DFT (r2SCAN) gives Ca2VO3 (space group P-3m1) (remark: without scattering by spins) a lattice thermal conductivity along a at 300 K by the Boltzmann equation in r2SCAN of 25.40 W/(m K), a lattice thermal conductivity along b at 300 K by the Boltzmann equation in r2SCAN of 25.40 W/(m K), a lattice thermal conductivity along c at 300 K by the Boltzmann equation in r2SCAN of 23.20 W/(m K), a mean lattice thermal conductivity with one isotope of each element at 300 K by the Boltzmann equation in r2SCAN of 25.40 W/(m K) and a lattice thermal conductivity in its best direction at 300 K by the Boltzmann equation in r2SCAN of 25.40 W/(m K).
r2SCAN+rVV10 predicts that Tl2Hg5Te8 (space group I-4m2) (remark: without scattering by electrons) has a lattice thermal conductivity along a at 300 K by the Boltzmann equation in r2SCAN of 0.46 W/(m K), a lattice thermal conductivity along b at 300 K by the Boltzmann equation in r2SCAN of 0.46 W/(m K), a lattice thermal conductivity along c at 300 K by the Boltzmann equation in r2SCAN of 0.49 W/(m K), a mean lattice thermal conductivity with one isotope of each element at 300 K by the Boltzmann equation in r2SCAN of 0.47 W/(m K) and a lattice thermal conductivity in its best direction at 300 K by the Boltzmann equation in r2SCAN of 0.49 W/(m K).
Experiment gives MgSiO3 (enstatite, Pbca) a thermal conductivity of 4.47 W/(m K) (293 K) and a thermal conductivity of 4.34 W/(m K) (293 K). DFT (r2SCAN) predicts that MgSiO3 ilmenite has a lattice thermal conductivity along a at 300 K by the Boltzmann equation in r2SCAN of 28.09 W/(m K), a lattice thermal conductivity along b at 300 K by the Boltzmann equation in r2SCAN of 28.09 W/(m K), a lattice thermal conductivity along c at 300 K by the Boltzmann equation in r2SCAN of 20.13 W/(m K), a free path beyond which half of the heat is carried at 300 K by the Boltzmann equation in r2SCAN of 51.2 nm, a mean lattice thermal conductivity with one isotope of each element at 300 K by the Boltzmann equation in r2SCAN of 25.96 W/(m K) and a share of the heat-carrying phonons' scattering that is by four-phonon collisions at 300 K by the Boltzmann equation in r2SCAN of 2.7 %.
DFT (r2SCAN) gives AgCd2AlS4 (space group I-4) a lattice thermal conductivity along a at 300 K by the Boltzmann equation in r2SCAN of 1.84 W/(m K), a lattice thermal conductivity along b at 300 K by the Boltzmann equation in r2SCAN of 1.84 W/(m K), a lattice thermal conductivity along c at 300 K by the Boltzmann equation in r2SCAN of 1.56 W/(m K), a free path beyond which half of the heat is carried at 300 K by the Boltzmann equation in r2SCAN of 73.0 nm, a mean lattice thermal conductivity with one isotope of each element at 300 K by the Boltzmann equation in r2SCAN of 1.76 W/(m K) and a share of the heat-carrying phonons' scattering that is by four-phonon collisions at 300 K by the Boltzmann equation in r2SCAN of 25.4 %.
r2SCAN+rVV10 gives AgBe2AlTe4 (space group I-42m) a lattice thermal conductivity along a at 300 K by the Boltzmann equation in r2SCAN of 7.20 W/(m K), a lattice thermal conductivity along b at 300 K by the Boltzmann equation in r2SCAN of 7.20 W/(m K), a lattice thermal conductivity along c at 300 K by the Boltzmann equation in r2SCAN of 5.86 W/(m K), a free path beyond which half of the heat is carried at 300 K by the Boltzmann equation in r2SCAN of 124.8 nm, a mean lattice thermal conductivity with one isotope of each element at 300 K by the Boltzmann equation in r2SCAN of 6.92 W/(m K) and a share of the heat-carrying phonons' scattering that is by four-phonon collisions at 300 K by the Boltzmann equation in r2SCAN of 14.0 %.
r2SCAN+rVV10 predicts that CuCdAlTe3 (space group Cm) has a lattice thermal conductivity along a at 300 K by the Boltzmann equation in r2SCAN of 5.00 W/(m K), a lattice thermal conductivity along b at 300 K by the Boltzmann equation in r2SCAN of 6.36 W/(m K), a lattice thermal conductivity along c at 300 K by the Boltzmann equation in r2SCAN of 5.23 W/(m K), a free path beyond which half of the heat is carried at 300 K by the Boltzmann equation in r2SCAN of 135.8 nm, a mean lattice thermal conductivity with one isotope of each element at 300 K by the Boltzmann equation in r2SCAN of 5.62 W/(m K) and a share of the heat-carrying phonons' scattering that is by four-phonon collisions at 300 K by the Boltzmann equation in r2SCAN of 17.8 %.
r2SCAN+rVV10 gives HgCd3S4 (space group P-43m) a lattice thermal conductivity along a at 300 K by the Boltzmann equation in r2SCAN of 2.01 W/(m K), a lattice thermal conductivity along b at 300 K by the Boltzmann equation in r2SCAN of 2.01 W/(m K), a lattice thermal conductivity along c at 300 K by the Boltzmann equation in r2SCAN of 2.01 W/(m K), a free path beyond which half of the heat is carried at 300 K by the Boltzmann equation in r2SCAN of 11.2 nm, a mean lattice thermal conductivity with one isotope of each element at 300 K by the Boltzmann equation in r2SCAN of 2.04 W/(m K) and a share of the heat-carrying phonons' scattering that is by four-phonon collisions at 300 K by the Boltzmann equation in r2SCAN of 41.5 %.
DFT (r2SCAN) gives TiNb3O6 (space group R-3) a lattice thermal conductivity along a at 300 K by the Boltzmann equation in r2SCAN of 10.98 W/(m K), a lattice thermal conductivity along b at 300 K by the Boltzmann equation in r2SCAN of 10.98 W/(m K), a lattice thermal conductivity along c at 300 K by the Boltzmann equation in r2SCAN of 13.02 W/(m K), a free path beyond which half of the heat is carried at 300 K by the Boltzmann equation in r2SCAN of 104.6 nm, a mean lattice thermal conductivity with one isotope of each element at 300 K by the Boltzmann equation in r2SCAN of 11.67 W/(m K) and a share of the heat-carrying phonons' scattering that is by four-phonon collisions at 300 K by the Boltzmann equation in r2SCAN of 2.6 %.
Experiment gives Cu2S (phase not stated) a thermal conductivity of 0.00418 W/(cm K) (293.2 K) and a thermal conductivity of 0.00418 W/(cm K) (293.2 K, electrical conductivity 370 S/cm). DFT (r2SCAN) predicts that tetragonal chalcocite (Cu2S) has a lattice thermal conductivity along a at 300 K by the Boltzmann equation in r2SCAN of 1.19 W/(m K), a lattice thermal conductivity along b at 300 K by the Boltzmann equation in r2SCAN of 1.19 W/(m K), a lattice thermal conductivity along c at 300 K by the Boltzmann equation in r2SCAN of 0.90 W/(m K), a free path beyond which half of the heat is carried at 300 K by the Boltzmann equation in r2SCAN of 12.3 nm, a mean lattice thermal conductivity with one isotope of each element at 300 K by the Boltzmann equation in r2SCAN of 1.10 W/(m K) and a share of the heat-carrying phonons' scattering that is by four-phonon collisions at 300 K by the Boltzmann equation in r2SCAN of 16.8 %.
DFT (r2SCAN) gives Li2Cd2O3 (space group C2/m) a lattice thermal conductivity along a at 300 K by the Boltzmann equation in r2SCAN of 5.59 W/(m K), a lattice thermal conductivity along b at 300 K by the Boltzmann equation in r2SCAN of 6.67 W/(m K), a lattice thermal conductivity along c at 300 K by the Boltzmann equation in r2SCAN of 5.81 W/(m K), a free path beyond which half of the heat is carried at 300 K by the Boltzmann equation in r2SCAN of 32.6 nm, a mean lattice thermal conductivity with one isotope of each element at 300 K by the Boltzmann equation in r2SCAN of 5.64 W/(m K) and a share of the heat-carrying phonons' scattering that is by four-phonon collisions at 300 K by the Boltzmann equation in r2SCAN of 6.5 %.
DFT (r2SCAN) predicts that double perovskite Sr2ScTaO6 (space group P2_1/c) has a lattice thermal conductivity along a at 300 K by the Boltzmann equation in r2SCAN of 3.24 W/(m K), a lattice thermal conductivity along b at 300 K by the Boltzmann equation in r2SCAN of 3.53 W/(m K), a lattice thermal conductivity along c at 300 K by the Boltzmann equation in r2SCAN of 3.29 W/(m K), a free path beyond which half of the heat is carried at 300 K by the Boltzmann equation in r2SCAN of 17.7 nm, a mean lattice thermal conductivity with one isotope of each element at 300 K by the Boltzmann equation in r2SCAN of 3.37 W/(m K) and a share of the heat-carrying phonons' scattering that is by four-phonon collisions at 300 K by the Boltzmann equation in r2SCAN of 12.0 %.
DFT (r2SCAN) predicts that Mg6TiO8 (space group Fm-3m) has a lattice thermal conductivity along a at 300 K by the Boltzmann equation in r2SCAN of 12.59 W/(m K), a lattice thermal conductivity along b at 300 K by the Boltzmann equation in r2SCAN of 12.59 W/(m K), a lattice thermal conductivity along c at 300 K by the Boltzmann equation in r2SCAN of 12.59 W/(m K), a free path beyond which half of the heat is carried at 300 K by the Boltzmann equation in r2SCAN of 43.7 nm, a mean lattice thermal conductivity with one isotope of each element at 300 K by the Boltzmann equation in r2SCAN of 12.85 W/(m K) and a share of the heat-carrying phonons' scattering that is by four-phonon collisions at 300 K by the Boltzmann equation in r2SCAN of 4.5 %.
r2SCAN+rVV10 predicts that In4BiP3 (space group Amm2) (remark: without scattering by electrons; metallic, and in good metals electrons carry most of the heat; the lattice part leaves out scattering by electrons, so may be too high) has a lattice thermal conductivity along a at 300 K by the Boltzmann equation in r2SCAN of 8.35 W/(m K), a lattice thermal conductivity along b at 300 K by the Boltzmann equation in r2SCAN of 6.17 W/(m K), a lattice thermal conductivity along c at 300 K by the Boltzmann equation in r2SCAN of 6.04 W/(m K), a mean lattice thermal conductivity with one isotope of each element at 300 K by the Boltzmann equation in r2SCAN of 6.86 W/(m K) and a lattice thermal conductivity in its best direction at 300 K by the Boltzmann equation in r2SCAN of 8.35 W/(m K).
Measurements on Hf3Ni3Sb4 (I-43d) find a thermal conductivity of 2.7 W/(m K) (polycrystal, 295 K, measured total thermal conductivity). DFT (r2SCAN) predicts that Hf3Ni3Sb4 (space group I-43d) has a lattice thermal conductivity along a at 300 K by the Boltzmann equation in r2SCAN of 2.72 W/(m K), a lattice thermal conductivity along b at 300 K by the Boltzmann equation in r2SCAN of 2.72 W/(m K), a lattice thermal conductivity along c at 300 K by the Boltzmann equation in r2SCAN of 2.72 W/(m K), a free path beyond which half of the heat is carried at 300 K by the Boltzmann equation in r2SCAN of 42.8 nm, a share of the heat-carrying phonons' scattering that is by four-phonon collisions at 300 K by the Boltzmann equation in r2SCAN of 4.2 % and a lattice thermal conductivity in its best direction at 300 K by the Boltzmann equation in r2SCAN of 2.72 W/(m K).
DFT (r2SCAN) predicts that MgCrO4 (space group Cmcm) has a lattice thermal conductivity along a at 300 K by the Boltzmann equation in r2SCAN of 13.33 W/(m K), a lattice thermal conductivity along b at 300 K by the Boltzmann equation in r2SCAN of 8.27 W/(m K), a lattice thermal conductivity along c at 300 K by the Boltzmann equation in r2SCAN of 7.33 W/(m K), a free path beyond which half of the heat is carried at 300 K by the Boltzmann equation in r2SCAN of 22.8 nm, a mean lattice thermal conductivity with one isotope of each element at 300 K by the Boltzmann equation in r2SCAN of 9.74 W/(m K) and a share of the heat-carrying phonons' scattering that is by four-phonon collisions at 300 K by the Boltzmann equation in r2SCAN of 8.4 %.
Experiment gives GaP (F-43m) a thermal conductivity of 110 W/(m K) (300 K). Experiment gives GaP (cubic, F-43m) a thermal conductivity of 75.2 W/(m K) (298 K). r2SCAN+rVV10 gives 2H-GaP a lattice thermal conductivity along a at 300 K by the Boltzmann equation in r2SCAN of 115.27 W/(m K), a lattice thermal conductivity along b at 300 K by the Boltzmann equation in r2SCAN of 115.27 W/(m K), a lattice thermal conductivity along c at 300 K by the Boltzmann equation in r2SCAN of 107.61 W/(m K), a free path beyond which half of the heat is carried at 300 K by the Boltzmann equation in r2SCAN of 1068.8 nm, a mean lattice thermal conductivity with one isotope of each element at 300 K by the Boltzmann equation in r2SCAN of 124.64 W/(m K) and a share of the heat-carrying phonons' scattering that is by four-phonon collisions at 300 K by the Boltzmann equation in r2SCAN of 20.4 %.
DFT (r2SCAN) gives MgInGaO4 (space group R3m) a lattice thermal conductivity along a at 300 K by the Boltzmann equation in r2SCAN of 22.94 W/(m K), a lattice thermal conductivity along b at 300 K by the Boltzmann equation in r2SCAN of 22.94 W/(m K), a lattice thermal conductivity along c at 300 K by the Boltzmann equation in r2SCAN of 15.95 W/(m K), a free path beyond which half of the heat is carried at 300 K by the Boltzmann equation in r2SCAN of 84.1 nm, a mean lattice thermal conductivity with one isotope of each element at 300 K by the Boltzmann equation in r2SCAN of 20.80 W/(m K) and a share of the heat-carrying phonons' scattering that is by four-phonon collisions at 300 K by the Boltzmann equation in r2SCAN of 4.7 %.
DFT (r2SCAN) predicts that Pb4HfTi3O12 (space group I4mm) has a lattice thermal conductivity along a at 300 K by the Boltzmann equation in r2SCAN of 2.30 W/(m K), a lattice thermal conductivity along b at 300 K by the Boltzmann equation in r2SCAN of 2.30 W/(m K), a lattice thermal conductivity along c at 300 K by the Boltzmann equation in r2SCAN of 1.52 W/(m K), a free path beyond which half of the heat is carried at 300 K by the Boltzmann equation in r2SCAN of 7.6 nm, a mean lattice thermal conductivity with one isotope of each element at 300 K by the Boltzmann equation in r2SCAN of 2.04 W/(m K) and a share of the heat-carrying phonons' scattering that is by four-phonon collisions at 300 K by the Boltzmann equation in r2SCAN of 21.0 %.
r2SCAN+rVV10 gives TlYSe2 (space group R-3m) a lattice thermal conductivity along a at 300 K by the Boltzmann equation in r2SCAN of 1.98 W/(m K), a lattice thermal conductivity along b at 300 K by the Boltzmann equation in r2SCAN of 1.98 W/(m K), a lattice thermal conductivity along c at 300 K by the Boltzmann equation in r2SCAN of 1.40 W/(m K), a free path beyond which half of the heat is carried at 300 K by the Boltzmann equation in r2SCAN of 9.9 nm, a mean lattice thermal conductivity with one isotope of each element at 300 K by the Boltzmann equation in r2SCAN of 1.79 W/(m K) and a share of the heat-carrying phonons' scattering that is by four-phonon collisions at 300 K by the Boltzmann equation in r2SCAN of 18.2 %.
DFT (r2SCAN) gives Y2SO6 (space group P2_12_12_1) a lattice thermal conductivity along a at 300 K by the Boltzmann equation in r2SCAN of 4.19 W/(m K), a lattice thermal conductivity along b at 300 K by the Boltzmann equation in r2SCAN of 4.84 W/(m K), a lattice thermal conductivity along c at 300 K by the Boltzmann equation in r2SCAN of 4.74 W/(m K), a free path beyond which half of the heat is carried at 300 K by the Boltzmann equation in r2SCAN of 44.2 nm, a mean lattice thermal conductivity with one isotope of each element at 300 K by the Boltzmann equation in r2SCAN of 4.60 W/(m K) and a share of the heat-carrying phonons' scattering that is by four-phonon collisions at 300 K by the Boltzmann equation in r2SCAN of 3.0 %.
r2SCAN+rVV10 gives ilmenite-type ZnGeO3 a lattice thermal conductivity along a at 300 K by the Boltzmann equation in r2SCAN of 11.66 W/(m K), a lattice thermal conductivity along b at 300 K by the Boltzmann equation in r2SCAN of 11.66 W/(m K), a lattice thermal conductivity along c at 300 K by the Boltzmann equation in r2SCAN of 8.16 W/(m K), a free path beyond which half of the heat is carried at 300 K by the Boltzmann equation in r2SCAN of 53.3 nm, a mean lattice thermal conductivity with one isotope of each element at 300 K by the Boltzmann equation in r2SCAN of 10.70 W/(m K) and a share of the heat-carrying phonons' scattering that is by four-phonon collisions at 300 K by the Boltzmann equation in r2SCAN of 9.5 %.
DFT (r2SCAN) gives BaW2O6 (space group C2/m) a lattice thermal conductivity along a at 300 K by the Boltzmann equation in r2SCAN of 6.61 W/(m K), a lattice thermal conductivity along b at 300 K by the Boltzmann equation in r2SCAN of 5.91 W/(m K), a lattice thermal conductivity along c at 300 K by the Boltzmann equation in r2SCAN of 2.82 W/(m K), a free path beyond which half of the heat is carried at 300 K by the Boltzmann equation in r2SCAN of 19.2 nm, a mean lattice thermal conductivity with one isotope of each element at 300 K by the Boltzmann equation in r2SCAN of 5.13 W/(m K) and a share of the heat-carrying phonons' scattering that is by four-phonon collisions at 300 K by the Boltzmann equation in r2SCAN of 7.3 %.
DFT (r2SCAN) gives Al2S3 (space group R-3c) a lattice thermal conductivity along a at 300 K by the Boltzmann equation in r2SCAN of 9.38 W/(m K), a lattice thermal conductivity along b at 300 K by the Boltzmann equation in r2SCAN of 9.38 W/(m K), a lattice thermal conductivity along c at 300 K by the Boltzmann equation in r2SCAN of 12.80 W/(m K), a free path beyond which half of the heat is carried at 300 K by the Boltzmann equation in r2SCAN of 23.0 nm, a mean lattice thermal conductivity with one isotope of each element at 300 K by the Boltzmann equation in r2SCAN of 10.60 W/(m K) and a share of the heat-carrying phonons' scattering that is by four-phonon collisions at 300 K by the Boltzmann equation in r2SCAN of 5.3 %.
DFT (r2SCAN) predicts that BaSiP2 (space group C2/c) has a lattice thermal conductivity along a at 300 K by the Boltzmann equation in r2SCAN of 1.22 W/(m K), a lattice thermal conductivity along b at 300 K by the Boltzmann equation in r2SCAN of 1.15 W/(m K), a lattice thermal conductivity along c at 300 K by the Boltzmann equation in r2SCAN of 0.60 W/(m K), a free path beyond which half of the heat is carried at 300 K by the Boltzmann equation in r2SCAN of 5.0 nm, a mean lattice thermal conductivity with one isotope of each element at 300 K by the Boltzmann equation in r2SCAN of 0.99 W/(m K) and a share of the heat-carrying phonons' scattering that is by four-phonon collisions at 300 K by the Boltzmann equation in r2SCAN of 16.4 %.